Simulation summary

Crystal & Symmetry & Functional & Bulk modulus [GPa] & measured \\
\hline
cubic ZrSrO$_3$ & No. 221 & r2SCAN & 167 & ZrSrO3 (Pnma): bulk modulus 157 GPa (powder, quoted from McKnight et al. and Knight and Bull) \\
Ru$_7$B$_3$ & No. 186 & LDA & 342 & - \\
IrNi$_3$Sc$_4$ & No. 47 & r2SCAN & 130 & - \\
Cu$_2$SiSe$_3$ & No. 9 & r2SCAN+rVV10 & 76 & - \\
AuIn31Sn16S16 & P1 & r2SCAN+rVV10 & 44 & - \\
Mn$_4$N$_3$ & No. 123 & r2SCAN & 149 & - \\
GaNdSb$_2$ & No. 122 & r2SCAN & 65 & - \\
Ti8FeCu3 & P4/mmm & r2SCAN & 139 & - \\
NbHf$_3$Ca$_{24}$O$_{32}$ & No. 123 & r2SCAN & 109 & - \\
Ru$_2$Ba$_3$O$_7$ & No. 139 & r2SCAN & 135 & - \\
Sn$_3$Co$_2$Te$_3$ & No. 148 & r2SCAN & 80 & - \\
Hg4SeS3 & P3121 & r2SCAN & 16 & - \\
Ti$_2$LiN$_3$ & No. 71 & r2SCAN & 218 & - \\
BaKPO$_4$ & No. 62 & r2SCAN & 61 & - \\
Mo$_5$Bi$_{14}$O$_{36}$ & No. 5 & r2SCAN & 73 & - \\
Y3BiTe2 & P-3m1 & r2SCAN+rVV10 & 65 & - \\
InMoTi$_2$ & No. 123 & r2SCAN & 137 & - \\
Mo$_2$CeSi$_2$C & No. 123 & PBEsol & 193 & - \\
GaCo$_3$Zr$_2$ & No. 194 & r2SCAN & 144 & - \\
Os$_3$Ni$_4$ & No. 139 & r2SCAN & 277 & - \\
D019 Fe3Ge & P63/mmc & r2SCAN & 143 & - \\
parkerite-type Bi$_2$Ni$_3$S$_2$ & - & r2SCAN+rVV10 & 74 & - \\
Ti$_2$MnSr$_3$O$_9$ & No. 164 & r2SCAN & 190 & - \\
AgZnB4C16N16 & C2/m & r2SCAN+rVV10 & 20 & - \\